We ran HSE06@PBE on a (001)-oriented tetragonal gamma-LiAlO2 surface (6.3 Å thin film) and found that its calculated bandgap is 5.47 eV.

When a 2D sheet of hexagonal In1 S1 (space group P6_3/mmc, no. 194) (2 monolayers) is calculated with PBE+D3(BJ), the cleavage energy Ecl is 0.30 J/m^2.

We ran WC on monoclinic Pb6 S2 Se3 Te1 (space group Cm, no. 8) and found that its calculated bandgap is 0.30 eV.

When monoclinic Mo1 N4 Ta2 W1 (space group Cm, no. 8) is calculated with PBEsol, the electronic density of states near the Fermi level (within about 0.2 eV) is 0.685 states/eV per atom.

When C substituting for N in willemite-II Si3N4 (space group I-43d) (1 in 16) is calculated with PBE, the net magnetic moment of the simulation cell (spin only) is 1 μ_B and the maximum atom-resolved spin moment is 0.372 μ_B.

We ran PBE on a (10-10)-oriented wurtzite CdTe surface (15.9 Å thin film) and found that its E_vac − E_CBM is 4.02 eV. Experimentally, CdTe (cubic, F-43m) has an electron affinity of 4.28 eV.

We ran PBE on a (11-20)-oriented rhombohedral Ba1 Pb1 S1 Se1 surface (space group R3m, no. 160) (4.5 Å thin film) and found that its E_vac − E_CBM is 1.93 eV.

We ran HSE06@PBE on the (010) surface of diaspore (HAlO2) (space group Pnma) (5.7 Å film) and found that its valence band maximum below the vacuum level is 8.55 eV.

When rhombohedral Ga1 In1 O3 (space group R3c, no. 161) is calculated with PBEsol, the V/N is 11.0 Å³ per atom. When Ga1 In1 O3 (P63/mmc) is measured, the volume is 11.42 Å³/atom (diffraction).

When hexagonal Mn1 Ni1 P1 (space group P-62m, no. 189) is calculated with PBEsol, the lattice parameter a is 5.781 Å and the c is 3.404 Å.

When tetragonal Ca2 Cd6 Ge1 Si1 (space group P4mm, no. 99) is calculated with PBE (remark: doubtful: it includes the strain energy of another functional's geometry), the ΔHf is -0.12 eV atom⁻¹.

We ran PBEsol on trigonal Cd2 S3 Se1 Zn2 (space group P3m1, no. 156) and found that its calculated widest DOS gap near the Fermi level EF is 0.729 eV and its calculated HOMO-LUMO gap is 0.729 eV.

We ran PBEsol on a (001)-oriented orthorhombic Hf2 N3 Nb1 surface (space group Cmcm, no. 63) (6.7 Å thin film) and found that its ⟨dNN⟩ is 2.147 Å, its distance between the top and bottom atomic planes of the slab is 4.673 Å and its closest atom–atom distance is 2.003 Å.

We ran PBE0@PBE on monoclinic Nb1 O5 Ta1 (space group C2/m, no. 12) and found that its calculated widest DOS gap near the Fermi level EF is 4.342 eV and its calculated HOMO-LUMO gap is 4.342 eV.

We ran r2SCAN on a (100)-oriented orthorhombic ordered PtGe0.5Si0.5 surface (space group Pmma, no. 51) (4.9 Å thin film) (remark: doubtful: it includes the strain energy of another functional's geometry) and found that its specific surface energy is 0.63 J/m^2.

When a (010)-oriented monoclinic ordered Ta0.5Nb0.5P surface (space group Cm, no. 8) (6.6 Å thin film) is calculated with PBEsol, the ⟨dNN⟩ is 2.445 Å, the distance between the top and bottom atomic planes of the slab is 5.250 Å and the closest atom–atom distance is 2.384 Å.

When tetragonal Lu2 Nb1 O16 Si4 Ta1 (space group P-4m2, no. 115) is calculated with PBEsol, the transverse wave speed cT in a polycrystalline solid is 4.053 km/s and the Debye temperature from elastic constants is 610.8 K.

We ran PBEsol+D3(BJ) on a neutral vacant Cu site in monoclinic Cu2 Ga2 S3 Se1 (space group C2, no. 5) (32 atoms per supercell, pure elements as reference) (remark: doubtful: it includes the strain energy of another functional's geometry) and found that its formation energy is 0.57 eV.

We ran RPBE on neutral Ge on the Sb site (next to 6 Te) in a sheet of Ge1 Sb2 Se2 Te2 (calculated in a cell of 28 atoms) and found that its net magnetic moment of the simulation cell (spin only) is 1 μ_B and its maximum atom-resolved spin moment is 0.125 μ_B.

We ran PBE on a neutral O interstitial in tetragonal Al5 Au4 Zn3 (space group P-42m, no. 111) (calculated in a cell of 24 atoms) and found that its largest displacement magnitude among host-lattice atoms is 0.915 Å.

When a substitutional Ga impurity at the Si site in trigonal C1 Cd1 Si1 Te1 (space group P3m1, no. 156) (1 in every 9 substituted) is calculated with PBEsol, the lattice parameter a is 3.853 Å, the c is 6.791 Å and the ΔV/V (per-atom volumes) is 0.168 %.

When a (11-20)-oriented ferroelectric LiNbO3 surface (10.4 Å thin film) is calculated with HSE06@PBE, the calculated bandgap is 5.05 eV. In the lab, bulk LiNbO3 (R3c) shows an optical gap of 3.8 eV (single crystal, approximate, absorption edge at 330 nm).

We ran PBE on a (001)-oriented slab of Ni2 V1 (thickness of about 8 Å, with substitution of the outermost Ni by Ag) and found that its electronic density of states near the Fermi level (within about 0.2 eV) is 0.883 states/eV per atom.

When a (10-10)-oriented rhombohedral Ir1 Mo1 surface (space group R-3m, no. 166) (4.7 Å thin film) is calculated with PBEsol, the ⟨dNN⟩ is 2.519 Å, the distance between the top and bottom atomic planes of the slab is 3.255 Å and the closest atom–atom distance is 2.441 Å.

We ran r2SCAN on tetragonal Ba2 O6 Sn1 Zr1 (space group P4/mmm, no. 123) and found that its V/N is 14.5 Å³ per atom.

When a substitutional Nb impurity at the W site in α-WSi2 ((001)-oriented, in-plane biaxial strain of -0.5%, 1 of 9 sites doped) is calculated with MACE-MPA-0 (machine-learned potential), the ΔE_sub is -0.36 eV.

We ran PW91 on a (100)-oriented tetragonal Co1 Ni2 Si6 surface (space group I4/mmm, no. 139) (5.7 Å thin film) and found that its calculated bandgap is 0.00 eV.

We ran PBEsol on a (010)-oriented monoclinic Ge1 N4 Si2 surface (space group P2_1/m, no. 11) (5.9 Å thin film) and found that its specific surface energy is 2.50 J/m^2.

We ran PBE on α-PbO2-type SiO2 (remark: doubtful: it includes the strain energy of another functional's geometry) and found that its ΔHf is -2.55 eV atom⁻¹. In experiments on SiO2 (alpha quartz, P3121), the formation enthalpy is -910.7 kJ/mol (single crystal, 298.15 K).

We ran MACE-MPA-0+D3(BJ) (machine-learned potential) on a 2D sheet of monoclinic Ca1 I6 Mg2 (space group C2/m, no. 12) (2 monolayers) and found that its cleavage energy Ecl is 0.21 J/m^2.

We ran optB88-vdW+U on a 2D sheet of Cu1 O2 Sn1 (remark: doubtful) and found that its electronic density of states near the Fermi level (within about 0.4 eV) is 0.363 states/eV per atom.

When a neutral H interstitial in trigonal ordered MoS0.75Te1.25 (space group P3m1, no. 156) (36 atoms per supercell, pure elements as reference) is calculated with PBE (remark: doubtful: it includes the strain energy of another functional's geometry), the formation energy is 0.42 eV.